orthorhombic Fe2Co3Ni3 (Pmmm) by LDA => magnetic moment 1.46 Bohr magnetons per atom
orthorhombic Cr2ZrTiN4 (Pmm2), +1.5% strain applied along the [010] axis by MACE-MPA-0 (machine-learned potential) => strain energy 2.055 meV per atom, uniaxial stress (tension positive) 4.388 GPa
tetragonal Sr2AlNbO6 (P4/mmm) by LDA => mass per unit volume 5.569 g cm⁻³, mean nearest-neighbour (NN) spacing 2.059 Å, lattice parameter a 3.891 Å, unit-cell parameter c 7.702 Å, mean Al-site bond distance (CN = 6) 1.934 Å
GeSe, 2D form by PBEsol => lattice parameter a 3.944 Å, b 4.044 Å, mean nearest-neighbour (NN) spacing 2.504 Å, z_max − z_min of the atomic positions 2.650 Å, d_min(Ge–first shell) 2.504 Å, largest Ge–ligand distance in the first coordination shell 2.673 Å
hexagonal GaVC2 (P63mc) by HSE06 => theoretical E_g 1.00 eV
trigonal NaMgGa2Ge2 (P3m1) by AM05 => DOS within ~0.2 eV of E_F 0.273 states/eV per atom
orthorhombic Cu3TaSe2S2 (Cmm2), (001) biaxial strain, ε = -1% by PBEsol => strain energy 1.711 meV per atom, ⟨σ_∥⟩ (tension positive) -1.144 GPa
hexagonal TaW4CN4 (P-6m2), (0001) biaxial strain, ε = +2% by PBE => atomic volume 10.8 Å^3/atom
cubic Cs2MoNaF6 (Fm-3m), (111) biaxial strain, ε = +1.2% by PBE => largest local spin magnetic moment μ_spin 1.710 μB, strain energy 1.050 meV per atom, ⟨σ_∥⟩ (tension positive) 0.740 GPa
orthorhombic SnSiO4 (Cmmm) by r2SCANh => theoretical E_g 3.82 eV
CrVO4 (Pmn21) by r2SCAN => DOS within ~0.4 eV of E_F 0.412 states/eV per atom, spin polarization near the Fermi level 99.91 %, largest local spin magnetic moment μ_spin 1.895 μB; vs experiment: CrVO4 (Cmcm): ordered moment 2.1 μB (powder, for Cr, 4.2 K, low-resolution neutron diffraction)
trigonal MgCdZn2S4 (P3m1), (0001) biaxial strain, ε = +0.5% by PBEsol => lattice parameter a 3.930 Å, unit-cell parameter c 12.87 Å, mass per unit volume 3.818 g cm⁻³, mean nearest-neighbour (NN) spacing 2.377 Å, d_min(S–first shell) 2.320 Å, largest S–ligand distance in the first coordination shell 2.516 Å